r²SCAN predicts that SrHgIn2Ge (space group I4mm) (-2.4% biaxial (110) strain at constant perpendicular cell length) has a near-Fermi-level density of states (DOS, window half-width ≈ 0.2 eV) of 0.281 states/eV per atom, a strain-induced change in total energy of 10.37 meV atom⁻¹ and a ⟨σ_∥⟩ (tension positive) of -2.826 GPa. r²SCAN+D3(BJ)-ATM gives FrCs3Br4 (space group Cmmm) (remark: without LO-TO splitting) a highest-frequency Γ mode without LO–TO splitting of 86 1/cm. BLYP predicts that MgMoCu2 (space group P4/mmm) has a near-Fermi-level density of states (DOS, window half-width ≈ 0.2 eV) of 0.493 states/eV per atom and a mean magnitude of the group velocity on the Fermi surface of 5.221 10⁵ m/s. HSE06 gives Sc2TaNbO8 (space group P2) (remark: doubtful) an orientationally averaged effective hole mass (harmonic average) of 2.296 m_e. r²SCAN gives InAl3P2As2 (space group R3m) ((0001) biaxial strain, ε = +1%) a strain-induced change in total energy of 2.400 meV atom⁻¹ and a ⟨σ_∥⟩ (tension positive) of 1.650 GPa. PBEsol gives Cs4ZnSb2 (space group R-3m) a bulk modulus of 11 GPa. SevenNet-0 (machine-learned potential) predicts that CdPtNiPb (space group F-43m) has a polycrystalline shear modulus in the Voigt-Reuss-Hill approximation of 7.57 GPa, a modulus of elasticity (Hill average) of 22.25 GPa, an elastic constant C11 of 120.6 GPa, an elastic constant C12 of 119.2 GPa, an elastic constant C44 of 22.04 GPa and a Voigt-Reuss-Hill Poisson ratio ν_VRH of 0.469. MACE-MPA-0 (machine-learned potential) gives LaNi4Zn (space group Cmmm) a lowest optical phonon frequency at Γ (imaginary shown as negative) of 82.37 1/cm. r²SCAN gives Ga2NP (space group R3m) (-1.5% biaxial strain in the (0001) plane) a cell parameter a of 3.471 Å, a lattice parameter c of 35.02 Å, a crystallographic density D_x of 5.028 g/cm3, a mean distance to the closest neighbouring atom of 2.073 Å, a smallest first-neighbour distance of phosphorus of 2.235 Å and a longest P bond length in the first coordination shell of 2.346 Å. LDA predicts that Sr4SbPBr2 (space group I-4m2) has an orientationally averaged effective hole mass (harmonic average) of 0.421 m_e, a polycrystalline shear modulus in the Voigt-Reuss-Hill approximation of 21.00 GPa, a modulus of elasticity (Hill average) of 52.30 GPa, a frequency of the highest optical mode at Γ in the computed cell of 254.3 1/cm, a mixing energy relative to Sr2SbBr and Sr2PBr in the I41/amd structure of 14.28 meV atom⁻¹ and a Voigt-Reuss-Hill Poisson ratio ν_VRH of 0.245. SevenNet-l3i5 (machine-learned potential) gives W2NbIr (space group P4_2/mmc) a polycrystalline shear modulus in the Voigt-Reuss-Hill approximation of 76.86 GPa, a modulus of elasticity (Hill average) of 211.4 GPa, an elastic constant C11 of 464.6 GPa, an elastic constant C12 of 217.4 GPa, an elastic constant C13 of 194.8 GPa and an elastic constant C33 of 403.4 GPa. SCAN predicts that ScYAl2N4 (space group P2/m) (at the lattice parameters of ScInAl2N4) has a theoretical bandgap energy of 0.89 eV. M06-SX gives AlBN2 (space group R3m) a theoretical minimum vertical band gap of 5.535 eV. PET-MAD-S 1.6 (machine-learned potential) gives Y2InGaN4 (space group Amm2) a bulk modulus of 127 GPa. HSE06 gives Y2ScAlN4 (space group Pmmm) a theoretical bandgap energy of 1.44 eV. vdW-DF3-opt1 predicts that Pb3CdSSe3 (space group Cm) (remark: doubtful: it includes the strain energy of another functional's geometry) has a formation energy of -0.57 eV atom⁻¹. PBEsol predicts that In3AlP2As2 (space group P3m1) (-1.5% uniaxial strain along [1-100]) has a theoretical bandgap energy of 0.29 eV. r²SCAN gives lead dioxide (space group Pnnm) a volume per atom of 14.2 Å^3/atom. As measured, PbO2 (P42/mnm) has a volume of 13.87 Å³/atom (diffraction). BEEF-vdW gives LiIrO2 (space group R-3m) an elastic constant C13 of 62.20 GPa, an elastic constant C33 of 145.0 GPa, an elastic constant C44 of 13.56 GPa and a Voigt-Reuss-Hill Poisson ratio ν_VRH of 0.393. PBEsol predicts that Lu4Cu4O4SSe3 (space group P4mm) has a crystallographic density D_x of 8.883 g/cm3, a mean distance to the closest neighbouring atom of 2.291 Å, a cell parameter a of 5.328 Å, a lattice parameter c of 8.474 Å and an avg. NN distance at the Lu site (4 neighbors) of 2.180 Å. HSE06 gives HfFeIrGa (space group F-43m) a theoretical minimum vertical band gap of 1.117 eV, a polycrystalline shear modulus in the Voigt-Reuss-Hill approximation of 127.8 GPa, a modulus of elasticity (Hill average) of 320.2 GPa, an elastic constant C11 of 353.6 GPa, an elastic constant C12 of 147.2 GPa and an elastic constant C44 of 147.4 GPa. r²SCAN-L gives K2Na2SiO4 (space group C2/m) a volume per atom of 13.6 Å^3/atom. HSE06 predicts that Ti2Ru3Sn (space group P-3m1) (on the lattice of Sc2Ru3Sn) has a theoretical bandgap energy of 0.97 eV. PET-OMAD-S (machine-learned potential) predicts that Ba2TiTaO6 (space group Fm-3m) has a polycrystalline longitudinal sound velocity of 6.367 km/s, an isotropic aggregate V_S of 3.707 km/s and a Θ_D (elastic) of 519.4 K. optPBE-vdW gives Ru2SiGe3 (space group P3m1) a volume per atom of 17.6 Å^3/atom. PBEsol+SOC predicts that Ta2NbW5 (space group P-4m2) has a volume per atom of 16.2 Å^3/atom. r²SCAN predicts that InAl2P2As (space group I-4m2) (-1.2% axial strain in the [110] direction) has a strain-induced change in total energy of 0.799 meV atom⁻¹ and a uniaxial stress σ (positive in tension) of -0.911 GPa. PBEsol gives LaPtSbO6 (space group P312) ((0001) biaxial strain, ε = +1.6%) an ε(0) of 14.3. HSE06 predicts that Li2Sc2STe3 (space group C2) has a theoretical minimum vertical band gap of 2.815 eV. PET-OMat-S (machine-learned potential) gives CaZnGa6 (space group P4/mmm) a formation energy of -0.13 eV atom⁻¹. SCAN+rVV10 gives Cs2Rb2CdP2 (space group R-3m) a formation energy of -0.45 eV atom⁻¹. PBEsol gives Ga5N2As3 (space group R3m) (remark: without LO-TO splitting) a highest-frequency Γ mode without LO–TO splitting of 602 1/cm.